formula; symmetry; case; method; volume per atom [Å³/atom]; experiment
Co6ZrSiGe5; P6mm; -; LAK; 13.2; -
Ta₃Hf₂C₅; #166; -; optB88-vdW; 11.7; -
Ge3S2Se; P-3m1; -; DFT-PBE; 20.8; -
MoTiN₂; #174; -; DFT-PBE; 10.6; -
L10 NiFe; P4/mmm; +1.5% uniaxial strain along [001]; CHGNet 0.3.0 (machine-learned potential); 11.2; unstrained NiFe (P4/mmm): volume 11.49 Å³/atom (diffraction)
SnHf₂GeO₈; #71; at 2.5 GPa; MACE-MPA-0 (machine-learned potential); 11.8; -
ordered Ta₁.₅Nb₁.₅Pb; #155; -; DFT-PBE; 19.6; -
Pb3CdSeTe3; Pmmm; -; DFT-PBEsol; 30.6; -